Simulation summary

formula & space group & case & functional & remark & volume [Å³ per atom] & lab value \\
\hline
MoSSe & P3m1, #156 & under biaxial strain of -0.75% in the (0001) plane & GFN1-xTB (tight binding) & doubtful: it relaxed to a cell whose proportions differ from the given one's by over 8% & 18.8 & - \\
Pb2SSe & P-1 & P-1 order & LDA & - & 26.3 & - \\
Ga3Al3N5P & P3m1, #156 & - & PBEsol & - & 12.3 & - \\
PbSrHfZrO6 & F-43m, #216 & - & PBE & - & 14.5 & - \\
K2NiO2 & I4/mmm, #139 & under biaxial strain of -3.6% in the (001) plane & SevenNet-l3i5 (machine-learned potential) & - & 19.7 & unstrained K2NiO2 (I4/mmm): volume = 20.06 Å³/atom (diffraction) \\
NiAuSn8 & C222, #21 & under biaxial strain of +1% in the (001) plane & PBEsol & - & 23.8 & - \\
B2 TiRu & - & 6 GPa & PBEsol & - & 13.8 & TiRu (Pm-3m) at ambient pressure: volume = 14.47 Å³/atom (diffraction) \\
Ta3S4 & C2/m, #12 & uniaxial strain ε = +1% along [100] & PET-OMat-S (machine-learned potential) & - & 17.6 & - \\
cubic TiO2 & Fm-3m, #225 & - & LDA & - & 8.9 & TiO2 (P42/mnm): volume = 10.40 Å³/atom (diffraction) \\
ordered TiGa0.25Al0.75 & Pmmm, #47 & under biaxial strain of +1.5% in the (010) plane & PBE & - & 16.4 & - \\
ordered In0.5Ga0.5Sb & P3m1, #156 & - & PET-OMAD-S (machine-learned potential) & - & 31.6 & - \\
ordered In0.75Sc0.25N & P3m1, #156 & - & r2SCAN & - & 15.3 & - \\
Ta2Nb2TiC5 & Cm, #8 & - & PET-OMAD-S (machine-learned potential) & - & 10.8 & - \\
CdZn2S2Se & I-4m2, #119 & uniaxial strain ε = +2% along [100] & PBEsol & - & 22.2 & - \\
Re3Ir & I4/mmm, #139 & under biaxial strain of +1% in the (001) plane & PBEsol & - & 14.6 & - \\
fcc Pt & - & - & EAM (force field) & - & 15.1 & volume = 15.09 Å³/atom (diffraction) \\